1. Rh3IrMo4 (I4/mmm): DFT-r2SCAN heat of formation -0.22 eV/atom
2. ordered Rb0.5K0.5CaP (P4mm): DFT (LDA) theoretical band-gap energy 1.39 eV
3. Cd2MgO3 (P-3m1), -1.5% isotropic strain within the (0001) plane: M08-HX theoretical smallest direct gap 5.392 eV
4. InTeI (P-1): rVV10 cell volume per atom 39.4 Å³ per atom [measured: InTeI (P21/c): volume 38.96 Å³/atom (diffraction)]
5. ordered In0.5Al0.5P0.5As0.5 (Pmc2_1): DFT-HSE06 (remark: doubtful: it includes the strain energy of another functional's geometry) heat of formation -0.49 eV/atom
6. AuLaS2 (Pnnm): TPSSh theoretical smallest direct gap 2.306 eV
7. BeCd2Zn2Te5 (R3m): PET-OMat-S (machine-learned potential) GH 17.88 GPa, VRH Young's modulus 46.69 GPa, c11 63.83 GPa, c12 26.25 GPa, c13 25.08 GPa, c33 81.73 GPa
8. Sn2AuBaGe (I4mm): WC cell volume per atom 25.9 Å³ per atom
9. AgCu5 (P4/mmm), +0.75% uniaxial strain along [110]: EAM (force field) E_strain 0.188 meV atom⁻¹, uniaxial normal stress (compression negative) 0.640 GPa
10. Co3MnBa2Sb4 (C222): DFT-r2SCAN (remark: doubtful: it relaxed to a cell whose proportions differ from the given one's by over 8%) heat of formation -0.42 eV/atom
11. Al3Rh2Ru (P4/mmm): DFT-PBEsol c33 379.4 GPa, c44 121.0 GPa, Drude plasma energy ħω_p averaged over directions 4.880 eV, ab-plane unscreened plasma frequency 5.022 eV, free-carrier plasma energy in the c direction 4.582 eV, direction-averaged resistivity scaling figure of merit (ρ0λ) 15.47 10⁻¹⁶ Ω m²
12. WV (Fd-3m): DFT-HSE06 heat of formation -0.08 eV/atom
13. CuNiAs2 (P-3m1): DFT-r2SCAN theoretical band-gap energy 0.00 eV
14. ScAlN2 (I41/amd), -0.75% biaxial strain in the (001) plane: DFT-r2SCAN lattice parameter a 4.340 Å, length of lattice vector c 8.407 Å, ρ 4.192 g cm⁻³, average distance from each atom to its closest neighbor 2.038 Å, minimum first-shell distance around Al 1.993 Å, first-shell Al bond distance (max.) 2.173 Å
15. BaGaAlTe4 (P4/nbm): DFT-r2SCAN lowest ω_opt(Γ) (< 0 if imaginary) 31.12 cm⁻¹, average high-frequency dielectric constant 6.582, zero-frequency electronic refractive index (directional average) 2.566
16. Sc3InN4 (I4/mmm), at 3 GPa: GW (G₀W₀@PBE) theoretical smallest direct gap 1.725 eV